Calculated properties

## Bi2Te2SeS (P-1), on the lattice of Sb2Te2SeS
r²SCAN results
remark: without LO-TO splitting
highest optical phonon frequency at Γ: 307 cm-1

## YHfIrZn (F-43m)
r2SCAN-L results
near-Fermi-level density of states (DOS, window half-width ≈ 0.2 eV): 0.560 states/eV per atom
average Fermi velocity: 3.734 10⁵ m/s

## Li2MgSnTe4 (P2/m)
PET-OMat-S (machine-learned potential) results
formation energy: -0.61 eV per atom

## In4P3As (P-43m), on the lattice of In4P3Sb
r2SCANh results
calculated direct band gap: 0.908 eV

## TaNbRu (Fmm2)
OFR2 results
near-Fermi-level density of states (DOS, window half-width ≈ 0.4 eV): 0.850 states/eV per atom
excess enthalpy over a mechanical mixture of I4/mmm Ta2Ru and I4/mmm Nb2Ru: -2.441 meV per atom

## PdSn2 (Fm-3m)
r²SCAN results
formation energy: -0.34 eV per atom
experiment: PdSn2 (I41/acd): formation enthalpy = -150 kJ/mol (at 300 K, by direct drop calorimetry)

## Li2HfCl6 (R-3)
optB88-vdW results
softest optical mode frequency at q = 0 (negative if unstable): 87.22 cm-1

## ScMoSnN (P-3m1)
PBEsol results
near-Fermi-level density of states (DOS, window half-width ≈ 0.2 eV): 0.547 states/eV per atom
G_VRH: 64.99 GPa
isotropic Young's modulus in the Voigt–Reuss–Hill (VRH) scheme: 170.4 GPa
stiffness matrix element C11: 232.5 GPa
stiffness matrix element C12: 144.3 GPa
stiffness matrix element C13: 86.29 GPa

## Zr3Ta3SiAs2 (P-62m)
SevenNet-0 (machine-learned potential) results
formation energy: -0.75 eV per atom

## Na2ZnSiS4 (I-4), on the lattice of Na2ZnSiSe4
r²SCAN results
softest optical mode frequency at q = 0 (negative if unstable): 37.93 cm-1
average high-frequency dielectric constant: 3.956
mean long-wavelength refractive index: 1.989
birefringence n∥ − n⊥ relative to the optic axis: -0.002

## CsBi2F7 (Cmmm), +0.75% uniaxial strain along [001]
HSE06+BSE results
binding energy Eb of the lowest-energy direct exciton: 0.980 eV
optical gap (lowest bright exciton): 3.858 eV
n(589 nm) with excitonic effects: 1.894

## Ta2NbN3 (Cm)
HSE06 results
mean atomic volume: 10.7 Å^3/atom

## NiAs-type CrSe (P63/mmc)
r²SCAN results
remark: not the ground state
mean atomic volume: 19.3 Å^3/atom
experiment: volume = 17.97 Å³/atom (diffraction)

## Cs2Mg3Zr2S8 (P-1)
r²SCAN results
remark: without LO-TO splitting
highest optical phonon frequency at Γ: 393 cm-1

## MnHfF6 (R-3)
r²SCAN results
formation energy: -3.63 eV per atom

## Ag2Ga2SeTe3 (C2)
HSEsol results
mean atomic volume: 28.2 Å^3/atom

## Hf3GeO8 (P-43m)
HSE06 results
calculated direct band gap: 6.136 eV

## Sc3Ga2N5 (C2/m)
r²SCAN results
mean atomic volume: 10.6 Å^3/atom

## Al2ScSn (P4/mmm)
SOGGA results
mean atomic volume: 18.7 Å^3/atom

## CsYTl2I6 (R3)
PET-OMat-S (machine-learned potential) results
formation energy: -1.29 eV per atom

## InGa4N5 (Imm2)
PBEsol results
speed of sound (shear waves, polycrystal): 3.801 km s⁻¹
Debye temperature from elastic constants: 549.0 K

## Hf3Zr2S6Se4 (P3m1)
HISS results
calculated direct band gap: 1.833 eV

## Cd2Zn3S3Te2 (R3m)
PBEsol results
formation energy: -0.52 eV per atom

## Sn2SiC (Cm)
GAM results
calculated band gap Eg: 0.00 eV

## CdMg3SeTe3 (P3m1)
PET-MAD-S 1.6 (machine-learned potential) results
remark: without LO-TO splitting
highest optical phonon frequency at Γ: 304 cm-1

## L12 TiIr3 (Pm-3m), +1% biaxial strain in the (111) plane
PBEsol results
softest optical mode frequency at q = 0 (negative if unstable): 126.3 cm-1

## Al2SeSCl2 (P-1)
vdW-DF-cx results
remark: doubtful: it includes the strain energy of another functional's geometry
formation energy: -1.30 eV per atom

## Ta2Cu (I4/mcm)
EAM (force field) results
bulk elastic modulus: 155 GPa

## Ta2NbV3Mn6 (Cmmm), +2% biaxial strain in the (010) plane
r²SCAN results
remark: without LO-TO splitting
highest optical phonon frequency at Γ: 335 cm-1

## Ba4AsBr2Cl3 (Imm2)
AM05 results
effective mass of electrons: 0.48 mₑ

## PdAuCoSn2 (P3m1)
PBEsol results
softest optical mode frequency at q = 0 (negative if unstable): 77.21 cm-1

## SrAu2SiSSe3 (P1)
r²SCAN results
formation energy: -0.84 eV per atom